Q: What does PET-OMAD-S (machine-learned potential) give for ordered Ge₀.₁Si₀.₉ [R3m] (uniaxial strain ε = -0.8% along [0001])?
A: The V/N is 20.2 A^3/atom.

Q: What does r²SCAN give for ordered InP₀.₅As₀.₂₅Sb₀.₂₅ [I4̄2m]?
A: The density is 5.207 g/cm3, the ⟨dNN⟩ is 2.617 Å, the lattice constant a is 6.121 Å and the c-axis length is 24.44 Å.

Task: estimate the r²SCAN result for HfTaC₂ [R3̄m].
Answer: electronic density of states near the Fermi level (within about 0.2 eV) 0.262 states/eV per atom and avg. Fermi velocity vF 7.917 10⁵ m/s

Q: What does r²SCAN give for ScGaAs₂O₈ [P4̄]?
A: The effective mass of electrons is 0.71 m₀.

Task: estimate the GGA-PBEsol result for In2ClBr [P4/mmm].
Answer: reciprocal of the direction-averaged inverse hole effective mass 0.253 m₀

Task: estimate the PW91 result for KCrSe₂ [R3̄m] ((0001) biaxial strain, ε∥ = +1.5%, ε⊥ = 0).
Answer: largest local magnetic moment (spin contribution) 3.149 Bohr magnetons

Task: estimate the HSE result for Y₃Sc₄N₇ [C2/m] (ordered, space group C2/m, 48% unlike pairs).
Answer: calculated smallest direct gap 1.678 eV

Task: estimate the LDA result for silicon(IV) sulfide [P6₃/mmc].
Answer: formation energy -0.28 eV atom⁻¹
As measured, SiS2 (Ibam) has a formation enthalpy of -250 kJ/mol (298 K, thermochemical tables).

Q: What does SevenNet-l3i5 (machine-learned potential) give for MnFePtNi [Pmmm] ([100] axis strained by +2.4%, remaining dimensions unchanged)?
A: The energy difference ΔE with respect to the unstrained lattice is 7.289 meV/atom and the uniaxial stress (tension positive) is 7.420 GPa.

Q: What does GGA-PBE give for alpha′-Ag₃In (+1.6% (111) biaxial strain) (remark: doubtful)?
A: The energy difference ΔE with respect to the unstrained lattice is 1.474 meV/atom.

Task: estimate the GGA-PBEsol result for ZrReS₂Se₂ [P6̄m2].
Answer: electronic density of states near the Fermi level (within about 0.2 eV) 0.495 states/eV per atom

Q: What does revPBE give for ordered ZnS₀.₂₅Se₀.₅Te₀.₂₅ [P3m1] (+2.4% (0001) biaxial strain)?
A: The reciprocal of the direction-averaged inverse hole effective mass is 0.291 m₀.

Task: estimate the GGA-PBE result for Fe13Sn3 [Pm-3m].
Answer: net spin moment 1.78 μ_B/atom

Q: What does PBE+U give for NiHfF₆ [Fm3̄m]?
A: The bulk modulus K is 80 GPa.

Task: estimate the GGA-PBE result for ordered In₀.₅Al₀.₅P₀.₅As₀.₅ [Pmn2₁].
Answer: min. optical phonon freq. at Γ (imag. as negative) 42.94 cm⁻¹

Q: What does MACE-MPA-0 (machine-learned potential) give for ordered Sn₀.₅Ge₀.₂₅Si₀.₂₅ [P4̄m2] (+0.5% (001) biaxial strain)?
A: The energy difference ΔE with respect to the unstrained lattice is 0.312 meV/atom and the average in-plane stress (σxx + σyy)/2 (tensile > 0) is 0.360 GPa.

Q: What does LDA give for ordered SrBr₁.₅I₀.₅ [P6̄m2] (+1.5% (101̄0) biaxial strain)?
A: The effective mass of electrons is 0.40 m₀.

Q: What does MS2 give for PbSnSTe [P4/mmm]?
A: The calculated band gap is 0.00 eV.

Task: estimate the LDA result for ordered Hf₀.₂₅Zr₀.₅Ti₀.₂₅N [Pmm2] (-3% (001) biaxial strain).
Answer: electronic density of states near the Fermi level (within about 0.2 eV) 0.346 states/eV per atom

Q: What does Stillinger-Weber (force field) give for an ultrathin sheet of ordered W₀.₅Mo₀.₅Se₁.₅Te₀.₅ (uniaxial strain εyy = +1.5%, y in-plane and ⊥ shortest lattice vector)?
A: The energy difference ΔE with respect to the unstrained lattice is 2.356 meV/atom and the uniaxial stress (tension positive) is 1.536 N/m.

Task: estimate the LDA result for LiRhIn2 [Fm-3m].
Answer: c44 76.33 GPa, Poisson's ratio νH in the Hill approximation 0.330, vL (polycrystal) 4.445 km/s, vt (polycrystal) 2.240 km/s and Debye temperature from elastic wave velocities 295.1 K

Task: estimate the MACE-MPA-0 (machine-learned potential) result for rutile SnO2 [P42/mnm] (+2% biaxial strain in the (001) plane).
Answer: V/N 12.9 A^3/atom
Experiment gives unstrained SnO2 (P42/mnm) a volume of 11.92 Å³/atom (diffraction).

Q: What does r2SCAN+D3(BJ) give for wurtzite InP [P63mc]?
A: The V/N is 25.4 A^3/atom.
When InP (F-43m) is measured, the volume is 25.41 Å³/atom (diffraction).

Task: estimate the GGA-PBE result for defect chalcopyrite mercury indium selenide (+1.5% (001) biaxial strain).
Answer: calculated band gap 0.65 eV
Measurements on unstrained HgIn2Se4 (I-4) find a band gap of 1.45 eV.

Task: estimate the GGA-PBEsol result for GeSc₂Se₂Te₂ [I4̄m2] (uniaxial strain ε = +1% along [100]).
Answer: energy difference ΔE with respect to the unstrained lattice 1.029 meV/atom and uniaxial stress (tension positive) 1.320 GPa

Task: estimate the MACE-MPA-0 (machine-learned potential) result for CrMn₃O₈ [C2/m].
Answer: min. optical phonon freq. at Γ (imag. as negative) 104.3 cm⁻¹

Q: What does r²SCAN give for an ultrathin sheet of Ti₃SnS₈ (fixed Zr₃SnS₈ cell)?
A: The valence band maximum below the vacuum level is 6.89 eV.

Q: What does LDA give for NbMoS₃Se [P3m1] (2 GPa)?
A: The electronic density of states near the Fermi level (within about 0.2 eV) is 0.459 states/eV per atom.

Task: estimate the HSE06@PBE result for indium trifluoride [R3̄c].
Answer: calculated smallest direct gap 6.395 eV
As measured, it has a band gap of 8.2 eV.

Task: estimate the GGA-PBEsol result for Li2CaSiO4 [P3121] (+2.4% uniaxial strain along [0001]).
Answer: lattice constant a 4.901 Å, c-axis length 12.38 Å, density 2.825 g/cm3, ⟨dNN⟩ 1.805 Å, distance from lithium to the closest atom in its first coordination shell 1.889 Å and maximum distance from Li to its first-shell neighbors 1.957 Å

Task: estimate the mBJ result for lead nickel tungstate [Fm3̄m] (remark: doubtful).
Answer: reciprocal of the direction-averaged inverse hole effective mass 0.762 m₀

Task: estimate the MACE-MPA-0+D3(BJ) (machine-learned potential) result for Na2ClBr [R-3m] (+2% biaxial strain in the (10-10) plane).
Answer: V/N 24.4 A^3/atom